NbScPb2O6 [Fm-3m], in the unit cell of Pb2AlNbO6 / PBEsol / calculated bandgap energy 2.52 eV; vs experiment: unstrained NbScPb2O6 (alloy, Pm-3m): band gap 3.2 eV (optical absorption edge)
Zn2CdBeTe4 [R3m] / r2SCAN+D3(BJ)-ATM / calculated bandgap energy 1.60 eV
Bi2Sn2STe4 [R3m], in the unit cell of Ge2Bi2STe4 / MN15 / calculated bandgap energy 1.11 eV
Bi2Te2S [C2/m] / PBE0 / calculated bandgap energy 1.30 eV; vs experiment: Bi2Te2S (R-3m): band gap 0.22 eV (polycrystal, from the Seebeck coefficient against temperature)
Co4ZrTaSi4 [Cmmm], -1.6% biaxial strain in the (001) plane / PBEsol+DMFT / calculated bandgap energy 0.00 eV
GaZn2Ca3 [P4/mmm], +1% (100) biaxial strain / WC / calculated bandgap energy 0.00 eV
HfSeH2 [R3m], in the unit cell of HfSH2 / PBEsol0 / calculated bandgap energy 1.57 eV
Ga2Lu2P2SbAs [P2] / HSE06 / calculated bandgap energy 0.00 eV